First-principles data

Q: What does isotropic Eliashberg theory in PBEsol give for LuZrGe in I4/mmm?
A: The superconducting critical temperature T_c from the isotropic Eliashberg equations is 2.7 K.

Q: What does r2SCAN+D4 give for Zr(SCN)2Cl2 in P-1, triclinic?
A: The crystal density is 2.34 g cm⁻³ and the energy above the lowest-energy combination of other phases is 224 meV atom⁻¹.

Q: What does r2SCAN+rVV10 give for NaBaGe3Te in Cmcm?
A: The crystal density is 4.80 g cm⁻³, the cohesive energy per atom is 3.60 eV atom⁻¹ and the DOS at E_F is 0.152 per eV per atom.

Q: What does DFT-r2SCAN give for cubic BAs in F-43m?
A: The computed volume deformation potential a_V of the bandgap is 1.00 eV, the pressure derivative of the band gap is -7.1 meV per GPa and the computed direct-gap volume deformation potential a_V is -1.13 eV.

Task: estimate the DFT-r2SCAN result for BaTeO3 in R3c, rhombohedral.
Answer: E_form -2.05 eV atom⁻¹

Q: What does optB86b-vdW give for CCl4 in P-43m, cubic?
A: The E_form is -0.28 eV atom⁻¹.

Task: estimate the PBEsol, at 300 K with vibrations result for AlB2-type TaB2 in P6/mmm.
Answer: PBEsol volume at 300 K including vibrational effects 9.13 Å^3/atom
In experiments on it, the volume is 8.81 Å³/atom (diffraction).

Task: estimate the r2SCAN+rVV10 result for Ba3In2O5Cl2 in I2_13, cubic.
Answer: magnetic moment per atom 0.00 μ_B/atom